Calculations on the (110) facet of calcium vanadium oxide CaV₃O₈ (space group C2/m, No. 12) (9.3 Å slab) with hybrid DFT (HSE06) yield a maximum atom-resolved spin moment of 0.668 μB. Calculations on the point defect Ti(Al) (q = 0) (next to 3 Al, 1 Cu and 8 Ti) in Ti₅Cu₂Al₃ intermetallic (space group P1̄, No. 2) (simulation box of 30 atoms) with HSEsol yield a density of states N(E) averaged over approximately EF ± 0.4 eV of 0.659 states/eV per atom. With DFT (PBEsol), we obtain for the point defect Ge(P) (site 2 of 2) in MgCu₂P₂O₈ (space group P1, No. 1) (1/8 substitution) a total magnetization of the cell of 1 μB and a maximum atom-resolved spin moment of 0.616 μB. With PBEsol+SOC, we obtain for MoCuAl₂ intermetallic (space group P4/mmm, No. 123) a density of states N(E) averaged over approximately EF ± 0.4 eV of 0.563 states/eV per atom, a maximum atom-resolved spin moment of 0.171 μB and a maximum absolute m_orb over all atomic sites of 0.006 μB. With HSEsol, we obtain for the (100) facet of lanthanum tin oxide LaSnO (space group P4/nmm, No. 129) (10.1 Å slab) (remark: doubtful: it includes the strain energy of another functional's geometry) a surface energy γ of 0.8 J m-2. In experiments on GaS (P63/mmc), the ionisation energy is 6.5 eV (ultraviolet photoemission in ultrahigh vacuum). With rVV10, we obtain for a sheet of GaS (space group C2/m) (1 layer) an ionization potential of 6.2 eV. Calculations on the (101̄0) facet of Y₃GeTe₂ (space group P3̄m1, No. 164) (11.0 Å slab) with DFT (LDA) (remark: doubtful: it includes the strain energy of another functional's geometry) yield a surface energy γ of 1.2 J m-2. With DFT (r2SCAN), we obtain for Pd₈AgZn₂ intermetallic (space group C2/m, No. 12) a shortest interatomic distance of 2.623 Å.